Within GGA-PBEsol, TaN in P63mc is found to have a lattice parameter a of 3.124 Å, a lattice constant c of 6.061 Å, a calculated density of 12.64 g/cc and a mean nearest-neighbor separation of 1.968 Å. When TaN (phase not stated) is measured, the density is 13.7 g/cm³.

antiperovskite Mn3PdN in Pm-3m (no spin) was studied in GGA-PBE, where its lattice parameter a equals 3.783 Å, its calculated density equals 8.752 g/cc and its mean nearest-neighbor separation equals 2.048 Å. Experimentally, Mn3PdN (Pm-3m) has a = 3.979 Å (diffraction).

Within PBE+D3, InGa3As3Sb in Cm (uniaxially strained by +4.5% along [001]) is found to have a volume of 26.8 Å³/atom.

Y2Sc3GaN6 in Cm was studied in GGA-PBE, where its electron band mass equals 0.27 m_e.

LaLuO3 in P3m1 (-2% biaxial strain in the (0001) plane) was studied in GGA-PBEsol, where its ε⊥ (normal to the (0001) plane) equals 2.324 %.

BaCaZrTiO6 in F-43m was studied in r²SCAN (remark: doubtful: it includes the strain energy of another functional's geometry), where its formation energy equals -3.42 eV/atom.

Sc5Sn3 in P63/mcm was studied in optB88-vdW, where its calculated band gap Eg equals 0.00 eV.

Within r²SCAN, SnGeSi in P3m1 (-3% uniaxial strain along [11-20], other dimensions held) is found to have a mean nearest-neighbor separation of 2.490 Å, a smallest first-neighbour distance of germanium of 2.397 Å and a distance from germanium to the furthest atom in its first coordination sphere of 2.620 Å.